At the HSE06 hybrid DFT level, tetragonal Zn₃WN₄ (I4̄2m, tetragonal) shows an a of 4.631 Å, a unit-cell edge length c of 9.141 Å, a ρ_calc of 7.387 g/cm³ and a mean NN distance of 1.931 Å.
At the r2SCAN meta-GGA level, orthorhombic BaSrCu₃O₅ (Amm2, orthorhombic) ((001) biaxial strain, ε = -1%) shows an a of 3.630 Å, a b lattice parameter of 3.919 Å, a unit-cell edge length c of 19.57 Å, a ρ_calc of 5.913 g/cm³, a mean NN distance of 2.055 Å and a shortest O–neighbor distance in the first coordination shell of 1.864 Å.
At the r2SCAN meta-GGA level, rhombohedral Y₂PdTe (R3m, rhombohedral) shows an a of 4.187 Å, a unit-cell edge length c of 21.65 Å, a ρ_calc of 6.242 g/cm³ and a mean NN distance of 2.934 Å.
According to r2SCAN meta-GGA, rhombohedral Nb₂Mo₃ (R3̄m, rhombohedral) (P = 4 GPa) has an a of 4.502 Å, a unit-cell edge length c of 13.87 Å, a ρ_calc of 9.695 g/cm³, a mean NN distance of 2.733 Å, a shortest Mo–neighbor distance in the first coordination shell of 2.722 Å and a longest center-to-vertex distance in the Mo coordination polyhedron of 2.794 Å.
According to r2SCAN meta-GGA, tetragonal ZrNi₂Si₂ (I4/mmm, tetragonal) (under uniaxial strain of +0.75% in the [001] direction) has an a of 3.740 Å, a unit-cell edge length c of 9.714 Å, a ρ_calc of 6.472 g/cm³, a mean NN distance of 2.383 Å, a shortest Zr–neighbor distance in the first coordination shell of 2.891 Å and a longest center-to-vertex distance in the Zr coordination polyhedron of 3.065 Å. In experiments on unstrained ZrNi2Si2 (I4/mmm), a = 3.75, c = 9.68 Å (diffraction).
At the HSE06 hybrid DFT level, CsPbBr3 (Cmcm) shows an a of 4.538 Å, a b lattice parameter of 15.25 Å, a unit-cell edge length c of 11.52 Å, a ρ_calc of 4.830 g/cm³, a mean NN distance of 3.165 Å and a mean Br–neighbor distance (2 nearest neighbors) of 3.056 Å. When CsPbBr3 (orthorhombic, Pnma) is measured, the density is 4.86 g/cm³.
According to r2SCAN meta-GGA, orthorhombic Cs₂AgAuTiS₄ (C222, orthorhombic) (P = 1 GPa) has an a of 5.898 Å, a b lattice parameter of 13.70 Å, a unit-cell edge length c of 6.013 Å, a ρ_calc of 5.105 g/cm³, a mean NN distance of 2.609 Å and a shortest Ag–neighbor distance in the first coordination shell of 2.548 Å.
At the r2SCAN meta-GGA level, rhombohedral In₇PAs₆ (R3m, rhombohedral) (P = 6 GPa) shows an a of 4.181 Å, a unit-cell edge length c of 71.68 Å, a ρ_calc of 5.896 g/cm³, a mean NN distance of 2.554 Å, a shortest As–neighbor distance in the first coordination shell of 2.565 Å and a longest center-to-vertex distance in the As coordination polyhedron of 2.574 Å.
According to HSE06 hybrid DFT, AgZnPO4 (I-4) has an a of 5.158 Å, a unit-cell edge length c of 7.609 Å, a ρ_calc of 4.401 g/cm³ and a mean NN distance of 1.723 Å.
According to r2SCAN meta-GGA, trigonal Pb₅SnS₄Se₂ (P3̄m1, trigonal) has an a of 4.254 Å, a unit-cell edge length c of 20.85 Å, a ρ_calc of 7.324 g/cm³, a mean NN distance of 2.997 Å, a shortest Se–neighbor distance in the first coordination shell of 3.066 Å and a longest center-to-vertex distance in the Se coordination polyhedron of 3.068 Å.
At the r2SCAN meta-GGA level, trigonal ordered ZnS₀.₂₅Te₀.₇₅ (P3m1, trigonal) shows an a of 4.198 Å, a unit-cell edge length c of 13.77 Å, a ρ_calc of 5.343 g/cm³ and a mean NN distance of 2.527 Å.
At the r2SCAN meta-GGA level, rhombohedral Ga₃Al₂N₄P (R3m, rhombohedral) shows an a of 3.259 Å, a unit-cell edge length c of 40.74 Å, a ρ_calc of 4.654 g/cm³, a mean NN distance of 1.957 Å, a shortest N–neighbor distance in the first coordination shell of 1.892 Å and a longest center-to-vertex distance in the N coordination polyhedron of 1.986 Å.
According to HSE06 hybrid DFT, Cs3Au2I (Immm) has an a of 5.356 Å, a b lattice parameter of 7.620 Å, a unit-cell edge length c of 16.10 Å, a ρ_calc of 4.646 g/cm³, a mean NN distance of 3.748 Å and a mean Cs–neighbor distance (6 nearest neighbors) of 3.799 Å.
At the r2SCAN meta-GGA level, tetragonal ScZr₄ (I4/m, tetragonal) shows an a of 7.198 Å, a unit-cell edge length c of 4.518 Å, a ρ_calc of 5.816 g/cm³, a mean NN distance of 3.206 Å and a mean Zr–neighbor distance (12 nearest neighbors) of 3.211 Å.
According to r2SCAN meta-GGA, Mn2Fe2Ni (I4mm) (-0.5% uniaxial strain along [001]) has an a of 2.673 Å, a unit-cell edge length c of 18.18 Å, a ρ_calc of 7.165 g/cm³, a mean NN distance of 2.532 Å, a shortest Fe–neighbor distance in the first coordination shell of 2.451 Å and a longest center-to-vertex distance in the Fe coordination polyhedron of 2.673 Å.
According to HSE06 hybrid DFT, trigonal Mg₂Hg₂SSe₃ (P3m1, trigonal) has an a of 4.258 Å, a unit-cell edge length c of 13.76 Å, a ρ_calc of 5.524 g/cm³ and a mean NN distance of 2.561 Å.